Q: What does PBEsol give for tetragonal Ti₈Mo₂NiPt [I4/mmm, #139] ((100) biaxial strain, ε = +1.5%)?
A: The cell volume per atom is 15 Å^3/atom.

Task: estimate the MS-PBEl result for cubic ZrZn₆ [Fm-3m, #225] (remark: doubtful).
Answer: mean density of states in a window of roughly ±0.2 eV centred on EF 0.822 states/eV per atom

Task: estimate the PBEsol result for tetragonal YTiC [P4/nmm, #129].
Answer: ΔEf -0.2 eV atom⁻¹

Task: estimate the r2SCAN+D3(BJ)-ATM result for rhombohedral LuGaAl₂S₆ [R3m, #160] (remark: doubtful: it includes the strain energy of another functional's geometry).
Answer: ΔEf -1.4 eV atom⁻¹

Task: estimate the r2SCAN result for tetragonal SnSi₇ [P-4m2, #115] ((001) biaxial strain, ε = -1%).
Answer: strain component in the direction normal to (001) 0.752 %

Q: What does PBEsol give for cubic Cd₃GeN [Pm-3m, #221]?
A: The ΔEf is 0.5 eV atom⁻¹.

Q: What does PBEsol give for tetragonal Sr₂ScSbO₆ [I4/m, #87] ((110) biaxial strain, ε = +0.8%)?
A: The cell volume per atom is 13 Å^3/atom.

Q: What does AK13 give for orthorhombic Zn₃TaVO₈ [Cmc2₁, #36] (remark: doubtful)?
A: The me* is 5.15 m₀.

Task: estimate the r2SCAN result for monoclinic MgGeP₂O₈ [C2/m, #12] (uniaxially strained by +2% along [001], zero transverse strain).
Answer: mean nearest-neighbour distance 1.592 Å, minimum distance from Mg to its nearest neighbors 1.972 Å and longest Mg bond length in the first coordination shell 2.259 Å

Task: estimate the SOGGA result for tetragonal WMoRh₂ [P4/mmm, #123].
Answer: cell volume per atom 14 Å^3/atom

Q: What does PBEsol give for wurtzite H₄NF (pressurized to 3 GPa) (remark: without LO-TO splitting)?
A: The ω_max(Γ) is 3104 cm-1.
In the lab, H4NF (P63mc) at ambient pressure shows a highest zone-centre phonon of 2876 cm⁻¹ (powder, Raman spectroscopy).

Q: What does WC give for hexagonal Na₂AgAuTe₂ [P-6m2, #187]?
A: The cell volume per atom is 26 Å^3/atom.

Q: What does PBEsol give for rhombohedral CsBiS₂ [R3m, #160] (remark: doubtful)?
A: The mean electronic dielectric constant ε∞ is 7.899 and the directionally averaged long-wavelength refractive index is 2.811.

Task: estimate the SOGGA result for AgAlSeTe [I212121].
Answer: me* 0.12 m₀

Task: estimate the r2SCAN result for Au4CaSb2 [R-3m].
Answer: crystal density 11.20 g/cm³, mean nearest-neighbour distance 2.796 Å, lattice parameter a 4.694 Å, cell parameter along the c axis 24.98 Å and mean first-shell distance at the Au site 3.062 Å

Task: estimate the r2SCAN result for CoSnCl4F2 [P-1].
Answer: cell volume per atom 21 Å^3/atom

Task: estimate the optB86b-vdW result for cubic HgZn₃Se₄ [P-43m, #215].
Answer: lowest zone-center optical phonon frequency (negative if imaginary) 32.17 cm-1

Q: What does PET-OMAD-S (machine-learned potential) give for cubic ruthenium diselenide?
A: The Hill-averaged shear modulus GH is 100.9 GPa, the Young's modulus E in the Hill approximation is 245.4 GPa, the C11 is 314.3 GPa, the C12 is 58.89 GPa, the C44 is 86.15 GPa and the Poisson's ratio (Voigt–Reuss–Hill average) is 0.216.

Q: What does HSE06 give for cubic IrSn₂ [Fm-3m, #225]?
A: The mean density of states in a window of roughly ±0.2 eV centred on EF is 0.362 states/eV per atom and the average vF is 8.620 10⁵ m/s.

Task: estimate the PBEsol result for Rb2AsCl5 [I4mm].
Answer: C33 19.62 GPa, C44 7.87 GPa, Poisson's ratio (Voigt–Reuss–Hill average) 0.258, longitudinal acoustic velocity (polycrystalline average) 2.708 km/s, transverse elastic wave velocity in the polycrystal 1.548 km/s and θD from the mean sound velocity 163.8 K

Task: estimate the r2SCAN result for ScAgO2 [P63/mmc] (at 16 GPa).
Answer: lattice parameter a 3.082 Å, cell parameter along the c axis 12.21 Å, crystal density 6.108 g/cm³, mean nearest-neighbour distance 2.027 Å, minimum distance from Ag to its nearest neighbors 2.015 Å and longest Ag bond length in the first coordination shell 2.015 Å

Task: estimate the PBEsol result for cubic LiYPtSi [F-43m, #216].
Answer: lowest zone-center optical phonon frequency (negative if imaginary) 143.8 cm-1

Task: estimate the G0W0+BSE result for rocksalt rubidium hydride [Fm-3m, #225].
Answer: real part of the complex refractive index at 589 nm with excitonic effects 1.753

Q: What does r2SCAN+D3(BJ) give for tetragonal SrIn₂Se₄ [I422, #97] (constrained to the CaIn₂Se₄ lattice)?
A: The lowest zone-center optical phonon frequency (negative if imaginary) is 47.72 cm-1, the mean electronic dielectric constant ε∞ is 6.521, the directionally averaged long-wavelength refractive index is 2.554 and the refractive index difference ne − no is 0.371.

Q: What does rVV10 give for trigonal TiReS₂Te₂ [P3m1, #156]?
A: The B0 is 42 GPa.

Task: estimate the SCAN result for PbSi4C [Imm2] (remark: doubtful: it includes the strain energy of another functional's geometry).
Answer: ΔEf 0.5 eV atom⁻¹

Task: estimate the r2SCAN result for trigonal RbCs₅P₂ [P3m1, #156].
Answer: lowest zone-center optical phonon frequency (negative if imaginary) 19.03 cm-1

Q: What does r2SCAN give for orthorhombic RuTiCN [Amm2, #38]?
A: The ΔEf is -0.4 eV atom⁻¹.

Task: estimate the r2SCAN result for orthorhombic HfVCSi [Pmn2₁, #31] (constrained to the HfTiCSi lattice).
Answer: mean density of states in a window of roughly ±0.2 eV centred on EF 0.623 states/eV per atom

Q: What does PBEsol give for HfZrSc2Ga4Sb4 [I4mm]?
A: The cell volume per atom is 21 Å^3/atom.

Q: What does LDA give for Cs2MnI5Br [I4mm]?
A: The cell volume per atom is 36 Å^3/atom.

Task: estimate the HSE06+D3(BJ) result for tetragonal V₃S₂ [I4/mmm, #139] (pressurized to 1.5 GPa).
Answer: mean density of states in a window of roughly ±0.2 eV centred on EF 0.354 states/eV per atom